DFT results

Task: estimate the r2SCAN0 result for monoclinic Ag2Te.
Answer: volume 23.2 Å³/atom
When it is measured, the volume is 22.61 Å³/atom (diffraction).

Task: estimate the revPBE result for TlPbI3 (Cmcm).
Answer: volume 47.3 Å³/atom
In the lab, it shows a volume of 40.81 Å³/atom (diffraction).

Q: What does optB86b-vdW give for orthorhombic PdSe2 (Pbca)?
A: The volume is 20.1 Å³/atom.
Experiment gives it a volume of 21.20 Å³/atom (diffraction).

Q: What does HSE give for full-Heusler Co2TiSi?
A: The volume is 11.8 Å³/atom.

Task: estimate the optB86b-vdW result for α-AgGaO2 (R-3m).
Answer: volume 12.2 Å³/atom
In experiments on AgGaO2 (Pna21), the volume is 13.59 Å³/atom (293 K, diffraction).

Q: What does PET-MAD (a learned potential that was trained on r2SCAN), at its own relaxed structure and not DFT's give for CaC2-type LuC2 (I4/mmm)?
A: The volume is 12.8 Å³/atom.

Task: estimate the vdW-DF3-opt2 result for cubic BSb.
Answer: volume 18.1 Å³/atom

Task: estimate the rev-vdW-DF2 result for GdRh (Pm-3m).
Answer: volume 20.3 Å³/atom
In experiments on it, the volume is 20.27 Å³/atom (diffraction).

Task: estimate the GGA-PBE result for L12 PdCu3 (Pm-3m).
Answer: volume 12.9 Å³/atom
Measurements on PdCu3 (Pm-3m) find a volume of 12.56 Å³/atom (diffraction).

Task: estimate the RPBE result for NaSc(SeO3)2 (Pnma).
Answer: volume 16.0 Å³/atom
In experiments on it, the volume is 14.24 Å³/atom (298 K, diffraction).

Task: estimate the optB88-vdW result for berthierite (FeSb2S4) (Pnma).
Answer: volume 20.4 Å³/atom
Experimentally, it has a volume of 21.65 Å³/atom (diffraction).

Q: What does rev-vdW-DF2 give for Ba2ZnV2O8 (P2_1/c)?
A: The volume is 15.1 Å³/atom.
As measured, it has a volume of 15.12 Å³/atom (diffraction).

Q: What does r2SCAN+D3 give for YNiSi3 (Cmmm)?
A: The volume is 16.0 Å³/atom.
In the lab, YNiSi3 (Amm2) shows a volume of 16.59 Å³/atom (diffraction).

Q: What does BEEF-vdW give for CeTe3 (Cmcm)?
A: The volume is 32.9 Å³/atom.
In the lab, CeTe3 (Ama2) shows a volume of 31.13 Å³/atom (diffraction).

Q: What does HSE06+D3 give for Sr2SnSe5 (P2_12_12)?
A: The volume is 25.7 Å³/atom.
As measured, it has a volume of 26.99 Å³/atom (293 K, diffraction).

Task: estimate the r2SCAN+D3 result for B2 ScIr (Pm-3m).
Answer: volume 16.3 Å³/atom
When ScIr (Pm-3m) is measured, the volume is 16.48 Å³/atom (diffraction).

Task: estimate the vdW-DF2 result for delafossite CuGaO2.
Answer: volume 12.1 Å³/atom
Experiment gives it a volume of 11.32 Å³/atom (diffraction).

Task: estimate the AM05 result for gamma-Sn3N4.
Answer: volume 13.2 Å³/atom

Task: estimate the optB88-vdW result for RbBiGeS4 (P2_1/c).
Answer: volume 27.4 Å³/atom
When RbBiGeS4 (P21/c) is measured, the volume is 27.41 Å³/atom (153 K, diffraction).

Q: What does revPBE+D3 give for PrPt (Pnma)?
A: The volume is 23.7 Å³/atom.

Q: What does revPBE+D3 give for tetragonal GeO2?
A: The volume is 9.6 Å³/atom.
In the lab, it shows a volume of 9.20 Å³/atom (diffraction).

Task: estimate the B3LYP result for Pd2ZrGa (Fm-3m).
Answer: volume 17.2 Å³/atom

Q: What does LAK give for rutile-type IrO2?
A: The volume is 10.9 Å³/atom.
As measured, IrO2 (P42/mnm) has a volume of 10.68 Å³/atom (diffraction).

Task: estimate the PBE0 result for SiI4 (Pa-3).
Answer: volume 54.6 Å³/atom
In experiments on SiI4 (Pa-3), the volume is 42.98 Å³/atom (diffraction).